Computed values

monoclinic Sn6S5 (C2/m), -1.6% uniaxial strain along [001] by CHGNet 0.3.0 (machine-learned potential) (remark: doubtful: it relaxed to a cell whose proportions differ from the given one's by over 8%) => ΔE vs. the undeformed cell 0.053 meV atom⁻¹, uniaxial normal stress (compression negative) -0.057 GPa
tetragonal RhNi3Al4 (P4/mmm) by PBEsol => C33 226.8 GPa, C44 122.9 GPa, Voigt-Reuss-Hill Poisson ratio ν_VRH 0.327, longitudinal acoustic velocity (polycrystalline average) 6.461 km s⁻¹, transverse elastic wave velocity in the polycrystal 3.278 km s⁻¹, ΘD (elastic) 476.0 K
tetragonal ZrInAl2 (P4/mmm) by r2SCAN => theoretical density 5.759 g/cm^3, avg. NN distance rNN 2.967 angstrom, length of lattice vector a 4.261 angstrom, c 4.130 angstrom, mean distance between the indium site and the 12 closest atoms 2.982 angstrom
orthorhombic ScAgHfS4 (Imma) by PET-MAD-S 1.6 (machine-learned potential) (remark: without LO-TO splitting) => highest-frequency Γ mode without LO–TO splitting 361 cm^-1
Hf2Ga3 (Cmcm) by PBEsol (remark: doubtful: two programs disagree under PBEsol) => k at 589 nm 2.700
Lu8O8H7F (R3m), at 10 GPa by PBEsol => computed lowest direct bandgap 2.840 eV
Sc3Pd2In4 (P-6) by PET-OMAD-S (machine-learned potential) => wavenumber of the lowest-lying optical phonon at the Brillouin zone centre (negative if imaginary) 71.98 cm^-1
Pb2MgSe3 (Immm), +2% biaxial strain in the (001) plane by HSE06 => V/N 27 Å^3/atom
hexagonal La3O8 (P-62m) by PBEsol => V/N 18 Å^3/atom
Cs3RhF6 (Fm-3m) by r2SCAN => V/N 21 Å^3/atom
tetragonal V3B2 (P4/mbm), +1.6% biaxial strain in the (001) plane by r2SCAN => V/N 10 Å^3/atom; vs experiment: unstrained V3B2 (P4/mbm): volume 10.02 Å³/atom (diffraction)
RbPbP (P63mc), on the lattice of RbPbAs by PBEsol => orientationally averaged effective hole mass (harmonic average) 0.506 m_e
tetragonal W3Si2 (P4/mbm) by SG4 => bulk modulus B0 270 GPa
triclinic C14H12O8S4 (P-1), +1% uniaxial strain along [001] by r2SCAN+D3(BJ) => computed electronic band gap 0.9 eV
MnCoNi2B4 (Pm) by PBEsol => average DOS within approximately ±0.2 eV of the Fermi level 0.452 states/eV per atom
rhombohedral In7GaP5Sb3 (R3m), +1.5% biaxial strain in the (0001) plane by HSE06 => V/N 29 Å^3/atom
tetragonal Cs3MoO8 (I-42m) by PET-OMat-S (machine-learned potential) => bulk modulus B0 25 GPa
trigonal Co2Ga2Ge (P-3m1), -1% biaxial strain in the (0001) plane by PBEsol => V/N 13 Å^3/atom
tetragonal Fe2AgMg3 (P4/mmm) by MACE-MPA-0 (machine-learned potential) => bulk modulus B0 73 GPa
orthorhombic Tl2BiSbO8 (Immm) by LDA => computed electronic band gap 0.0 eV
tetragonal Pb2HgSTe2 (I4/mmm), at 4.5 GPa by HSE06 => computed electronic band gap 0.0 eV
cubic Ti6In2O (Fm-3m) by SevenNet-0 (machine-learned potential) => bulk modulus B0 147 GPa
cubic La2Pt2O7 (Fd-3m) by PBEsol => V/N 13 Å^3/atom
tetragonal UPO (P4/nmm) by PBEsol => formation enthalpy -1.9 eV/atom
tetragonal Nb2Ge (I4/mcm) by HSEsol => V/N 17 Å^3/atom
rhombohedral Mg2HgZnTe4 (R3m) by vdW-DF-cx => effective mass of electrons 0.10 m_e
trigonal HfV2SiC4 (P3m1) by PET-OMAD-S (machine-learned potential) => VRH shear modulus G 72.65 GPa, Young's modulus (Voigt–Reuss–Hill average) 192.1 GPa, C11 296.8 GPa, C12 170.9 GPa, C13 112.5 GPa, C33 253.8 GPa
GaBPAs (R3m) by r2SCAN => V/N 17 Å^3/atom
rhombohedral PbHgSe2 (R-3m) by WC (remark: doubtful: it includes the strain energy of another functional's geometry) => E − E(P3m1) 1.21 meV atom⁻¹
orthorhombic ordered PbSe0.5Te0.5 (Pmn21) by rev-vdW-DF2 => computed lowest direct bandgap 0.466 eV; vs experiment: PbSe0.5Te0.5 (alloy, Fm-3m): band gap 0.3 eV (300 K, optical gap)
tetragonal NaCdPS4 (I-4) by HSE06 => computed electronic band gap 4.0 eV
CrNi2Al3 (P4/mmm), +2% biaxial strain in the (001) plane by PBEsol+DMFT (remark: not the ground state) => largest long-lived d-shell local moment in the paramagnetic state 2.553 μ_B, maximum instantaneous local moment of a d shell 3.058 μ_B